{"formula": "Sc2InAl3N6", "sg": "Amm2, no. 38", "xc": "DFT-LDA", "calculated minimum direct energy gap [eV]": 0.818}
{"formula": "ordered Si0.25Ge0.75O2", "sg": "C2, no. 5", "xc": "PBE0@PBE", "calculated minimum direct energy gap [eV]": 6.460}
{"formula": "AuBiF4", "sg": "Cmmm, no. 65", "xc": "HSE06 hybrid DFT", "calculated minimum direct energy gap [eV]": 2.141}
{"formula": "In3B5N8", "sg": "Pmm2, no. 25", "xc": "PBE0@PBE", "calculated minimum direct energy gap [eV]": 2.225}
{"formula": "4H-germanium", "case": "(0001) in-plane biaxial strain of -1.5%", "xc": "rSCAN", "calculated minimum direct energy gap [eV]": 0.403}
{"formula": "BaCaHf2O6", "sg": "P4/mmm", "xc": "WC", "calculated minimum direct energy gap [eV]": 3.955}
{"formula": "tin disulfide", "case": "2D sheet, under an in-plane biaxial strain of +4%", "xc": "PBE+D3", "calculated minimum direct energy gap [eV]": 1.857}
{"formula": "vacancy-ordered double perovskite rubidium hexabromostannate", "case": "at a pressure of 4 GPa", "xc": "HSE06@PBE", "calculated minimum direct energy gap [eV]": 1.747}
{"formula": "MgAl2ZrO6", "sg": "R32, no. 155", "xc": "DFT-LDA", "calculated minimum direct energy gap [eV]": 3.847}
{"formula": "chalcopyrite AgGaS2", "sg": "I-42d", "case": "at 1 GPa", "experiment": "AgGaS2 (I-42d) at ambient pressure: band gap = 2.73 eV", "xc": "HSE06 hybrid DFT", "calculated minimum direct energy gap [eV]": 2.226}
{"formula": "Sc2InGaO6", "sg": "P-6m2, no. 187", "xc": "GW (G₀W₀@PBE)", "calculated minimum direct energy gap [eV]": 3.737}
{"formula": "ordered In0.5Ga0.5N", "sg": "P3m1, no. 156", "case": "(11-20) in-plane biaxial strain of -1.5%", "experiment": "In0.5Ga0.5N (alloy, wurtzite, P63mc): band gap = 1.75 eV (film, 295 K, optical absorption)", "xc": "revPBE+D3(BJ)", "calculated minimum direct energy gap [eV]": 0.305}
{"formula": "HfTiSi4N8", "sg": "Pm", "xc": "r²SCAN+rVV10", "calculated minimum direct energy gap [eV]": 2.559}
{"formula": "LiSbS2", "sg": "R-3m, no. 166", "case": "with the lattice vectors of LiSbSe2", "xc": "HSE06@PBE", "calculated minimum direct energy gap [eV]": 1.644}
{"formula": "theta-alumina", "experiment": "Al2O3 (α, corundum, R-3c): band gap = 8.75 eV", "xc": "PBE0", "calculated minimum direct energy gap [eV]": 7.305}
{"formula": "ordered AlSe0.5S0.5", "sg": "P-6m2, no. 187", "xc": "GW (G₀W₀@PBE)", "calculated minimum direct energy gap [eV]": 3.278}